BiSbSe3, neutral Se vacancy (next to 2 Bi and 1 Sb) in a sheet, 20-atom simulation cell
functional: DFT-PBE
electron affinity: 4.75 eV

ordered LiAl0.75Ga0.25O2 in C2, #5
functional: DFT-PBE
remark: doubtful
hole effective mass (harmonic mean over directions): 2.422 m_0

Ru7Rh3 in P3m1, Fe substituting for Rh (site 2 of 3), 16.7% Fe
functional: DFT-PBEsol
near-Fermi-level density of states (DOS, window half-width ≈ 0.4 eV): 0.979 states/eV per atom
spin polarization near EF: 0.10 %

PtNiAl2 in Pmn21, #31
functional: DFT-r2SCAN
computed band gap: 0.00 eV

silica (SiO2) in C2, #5, neutral Si vacancy (site 1 of 3), silicon-rich, 24 atoms/cell
functional: DFT-PBEsol
defect formation enthalpy ΔHf: 15.84 eV

ordered W0.5Mo0.5O3 in Pc, #7
functional: DFT-r2SCAN
cell parameter a: 5.281 Å
b: 5.157 Å
c-axis length: 7.759 Å

ordered In0.5Ga0.5P0.5Sb0.5 in R3m, #160, (11-20) face, 4.3 Å thick film
functional: DFT-PBE
electron affinity: 3.67 eV

Ta2NbC3 in Immm, (001) surface, 4.8 Å film
functional: PET-OMat-S (machine-learned potential)
E_surf: 3.07 J/m^2

MgGeTe3 in Pm, #6
functional: DFT-PBEsol
formation energy from the elements: -0.26 eV per atom

ordered W0.5Mo0.5Te2 in Cm, #8
functional: PBE+D3(BJ)
formation energy from the elements: -0.16 eV per atom

Au3Cd in Pm-3m, #221, (111) face, 7.3 Å thick film
functional: PW91
work function φ: 4.84 eV

tetragonal hafnium oxide, (100) face, 10.7 Å thick film
functional: RPBE
computed lowest direct bandgap: 3.848 eV
measured: bulk HfO2 (monoclinic, P21/c): smallest direct gap = 5.61 eV (powder, 300 K, diffuse reflectance)

TiPtSi2 in Pm, #6, neutral Pt vacancy (next to 4 Pt and 6 Si), 32-atom supercell, referenced to the pure elements
functional: DFT-PBEsol
defect formation enthalpy ΔHf: 2.20 eV

ZrNi4Zn in F-43m, neutral Zr vacancy, 24-atom cell, from the pure elements
functional: LAK
remark: doubtful: it includes the strain energy of another functional's geometry
defect formation enthalpy ΔHf: 3.29 eV

CoAuTl2Al2 in R-3m, (11-20) surface, 6.3 Å film
functional: DFT-PBE
near-Fermi-level density of states (DOS, window half-width ≈ 0.2 eV): 0.688 states/eV per atom

ScAlO3 in C2/m
functional: DFT-PBEsol
formation energy from the elements: -3.37 eV per atom

cupric oxide (CuO) in P42/mmc, #131
functional: DFT-PBE
near-Fermi-level density of states (DOS, window half-width ≈ 0.2 eV): 0.547 states/eV per atom
mean Fermi velocity ⟨vF⟩: 3.020 10⁵ m/s

In4GaP5 in R3m, (11-20) surface, 4.1 Å film
functional: DFT-PBE
electron affinity: 3.60 eV

potassium hexafluoroplatinate(IV) (K2PtF6) in P-3m1, #164, Cs-for-K substitution, sublattice concentration 1/12
functional: DFT-PBE
ΔE_sub: 0.07 eV

indium phosphide (InP), (110) face, 8.2 Å thick film
functional: PBE+D3
remark: doubtful: it includes the strain energy of another functional's geometry
E_surf: 0.79 J/m^2
measured: surface energy = 0.86 J/m² ((110) face, fracture surface energy)

iridium (Ir)
functional: DFT-r2SCAN
bulk elastic modulus: 380 GPa
measured: bulk modulus = 370 GPa (polycrystal, 298 K)

RhCoAl2 in P4/mmm, #123, Ni-for-Co substitution, with 25% nickel
functional: SCAN
near-Fermi-level density of states (DOS, window half-width ≈ 0.4 eV): 0.271 states/eV per atom
spin polarization near EF: 34.96 %
total spin magnetic moment of the cell: 2.178 Bohr magnetons
largest on-site spin moment: 0.908 Bohr magnetons

GaVS4 in Cmcm, #63, (110) face, 16.9 Å thick film
functional: PET-OMAD-S (machine-learned potential)
E_surf: 0.81 J/m^2

Y2Re4Si2BC in C2/m, #12
functional: RPBE
near-Fermi-level density of states (DOS, window half-width ≈ 0.4 eV): 0.483 states/eV per atom

Y3In3Ga2N8 in Cm, #8
functional: DFT (LDA)
effective mass of electrons: 0.17 m_0

ordered LiTa0.5Nb0.5O3 in C2, #5
functional: DFT-PBE
cell parameter a: 5.094 Å
b: 9.715 Å
c-axis length: 5.144 Å
D_calc: 5.092 g/cc
mean nearest-neighbor separation: 1.982 Å
lattice parameter β (conventional cell): 100.5 deg

AuCdSn2 in P-3m1, #164, (10-10) face, 11.7 Å thick film
functional: DFT-PBE
near-Fermi-level density of states (DOS, window half-width ≈ 0.2 eV): 0.380 states/eV per atom

Ta3TiSi4 in Fmmm
functional: DFT-PBE
D_calc: 9.359 g/cc
mean nearest-neighbor separation: 2.595 Å
cell parameter a: 7.144 Å
b: 7.532 Å
c-axis length: 9.272 Å
mean interatomic distance between titanium and its 12 nearest neighbouring atoms: 2.836 Å

Al2Cu in Pmmm, #47, (110) face, 6.5 Å thick film
functional: AM05
near-Fermi-level density of states (DOS, window half-width ≈ 0.2 eV): 0.412 states/eV per atom

In5GaTe6, sheet
functional: DFT-PBEsol
formation energy from the elements: -0.26 eV per atom

CsPbBr2Cl in P4/mmm
functional: r2SCAN+D3(BJ)
formation energy from the elements: -1.69 eV per atom

α-lithium aluminate in R-3m, #166, (11-20) face, 7.0 Å thick film
functional: DFT-PBEsol
E_surf: 2.22 J/m^2